First-principles data

Within DFT (r2SCAN), MoCuCo2 (P4/mmm) is found to have a DOS near E_F (about ±0.2 eV) of 0.989 states/eV per atom and a mean carrier speed at the Fermi energy of 2.840 10⁵ m/s.
Within DFT (PBEsol), Co2Ag3Cu (P2/m) is found to have a DOS near E_F (about ±0.2 eV) of 0.919 states/eV per atom, a spin polarisation in the vicinity of the Fermi level of -67.16 % and a max. atomic spin moment m_s of 1.720 μ_B.
Within DFT (PBEsol), Sn2PbSi5 (Cmm2) is found to have an E_form of 0.23 eV atom⁻¹.
Within r²SCAN+rVV10, HgZn2PSb (P4mm) (remark: doubtful) is found to have a DOS near E_F (about ±0.2 eV) of 0.326 states/eV per atom.
calcite-type CoCO3 was studied in DFT (PBEsol), where its max. atomic spin moment m_s equals 2.585 μ_B.
Bi2Ga2Al2S9 (Pbam) was studied in DFT (PBEsol), where its E_form equals -0.63 eV atom⁻¹.
Within PET-OMat-S (machine-learned potential), Ni2PtPd (I4/mmm) is found to have an E_form of -0.04 eV atom⁻¹.
Within DFT (PBEsol), SnGe2SiO8 (Pmmn) is found to have a volume of 9.7 Å3/atom.
Within PBE0@PBE, Na2MgSe2 (Ibam) is found to have a calculated energy band gap of 3.72 eV.
Within DFT (PBEsol), SnPbGe2 (R3m) is found to have a DOS near E_F (about ±0.2 eV) of 0.133 states/eV per atom.
ordered PdGe0.5Si0.5 (P4/mmm) was studied in WC, where its DOS near E_F (about ±0.2 eV) equals 0.480 states/eV per atom and its mean carrier speed at the Fermi energy equals 6.640 10⁵ m/s.
Within DFT (PBEsol), InAl5As6 (P3m1) (remark: without LO-TO splitting) is found to have an ω_max(Γ) of 379 cm-1.
FeGa2Te4 (P-42m) (at p = 3 GPa) was studied in DFT (PBE) (remark: doubtful), where its DOS near E_F (about ±0.4 eV) equals 0.371 states/eV per atom.
Within AM05, Pt3Ag2Cu7 (P-4m2) (remark: doubtful: it includes the strain energy of another functional's geometry) is found to have an E_form of -0.06 eV atom⁻¹.
A sheet of MoSe2 (+1% uniaxial strain along a shortest lattice vector) was studied in HSE03, where its electron affinity (EA) equals 3.95 eV.
cubic CsPbBr3 (Pm-3m) was studied in DFT (PBEsol), where its direction-averaged hole mass m_h (harmonic mean) equals 0.137 m0. Measurements on CsPbBr3 (Pnma) find a hole mass of 0.24 m_e (single crystal, angle-resolved photoelectron spectroscopy).
Within PET-OMat-S (machine-learned potential), W3MoGeSi7 (Imm2) (+2.4% biaxial strain in the (001) plane) is found to have a volume of 14.4 Å3/atom.
Within DFT (PBEsol), In2GaP3 (P3m1) (remark: without LO-TO splitting) is found to have an ω_max(Γ) of 357 cm-1.
LaScAl2O6 (P-3m1) was studied in MACE-MPA-0+D3(BJ) (machine-learned potential), where its C44 equals 124.5 GPa.
Within optB88-vdW, TiNbN2 (P-6m2) is found to have a DOS near E_F (about ±0.2 eV) of 0.657 states/eV per atom and a mean carrier speed at the Fermi energy of 2.260 10⁵ m/s.
wurtzite InAs was studied in DFT-LDA, where its volumetric mass density equals 5.758 g/cm3, its ⟨d_NN⟩ equals 2.608 angstrom, its a equals 4.252 angstrom, its unit cell dimension c equals 6.991 angstrom and its mean bond length between the As site and its 4 nearest neighbours equals 2.610 angstrom. In the lab, it shows a = 4.274 Å (wurtzite). In the lab, InAs (zinc-blende, F-43m) shows a density of 5.668 g/cm³ (X-ray density from lattice constant).
Within rev-vdW-DF2, Ge2Ga2Se5 (P-3m1) is found to have a volume of 22.1 Å3/atom.
Within DFT (PBEsol), NbMoAl10 (R-3) (uniaxially strained by -3% along [0001], zero transverse strain) is found to have a ⟨d_NN⟩ of 2.664 angstrom, a shortest Al nearest-neighbour distance of 2.657 angstrom and a maximum first-shell Al–neighbour separation r_max of 2.960 angstrom.
Within PBE0@PBE, Al4P2AsSb (Pmm2) is found to have a calculated energy band gap of 1.81 eV.
NiMo (P2/m) (in the NiFe lattice) was studied in DFT (PBE), where its ⟨d_NN⟩ equals 2.469 angstrom and its mean bond length between the Mo site and its 12 nearest neighbours equals 2.536 angstrom.
Within DFT (r2SCAN), ε-FeSi (P213) (+0.8% biaxial strain in the (001) plane) (remark: without LO-TO splitting) is found to have an ω_max(Γ) of 483 cm-1. Measurements on unstrained FeSi (cubic B20, P213) find a highest zone-centre phonon of 436 cm⁻¹ (Raman scattering).
Nb2WCrN4 (Amm2) was studied in PET-OMat-S (machine-learned potential), where its lowest ω_opt(Γ) (< 0 if imaginary) equals 116.4 cm-1.
InAuNiSn (P3m1) was studied in MACE-MPA-0 (machine-learned potential) (remark: without LO-TO splitting), where its ω_max(Γ) equals 196 cm-1.
Within PBE+U, Eu6Os8Zn15 (Fm-3m) is found to have a volume of 18.7 Å3/atom.
Within DFT (PBE), K2AgAlCl6 (Fm-3m) (-0.8% biaxial strain in the (001) plane) is found to have an electron band mass of 0.32 m0.
AgInSn2 (P-6m2) (-1% uniaxial strain along [11-20]) was studied in DFT (r2SCAN), where its mean ε_trans equals 0.992 %.
Cu7Al (R-3m) (-2.4% biaxial strain parallel to (11-20)) was studied in EAM (force field), where its E(ε) − E(0) equals 11.18 meV atom⁻¹ and its mean biaxial stress (tension positive) equals -6.211 GPa.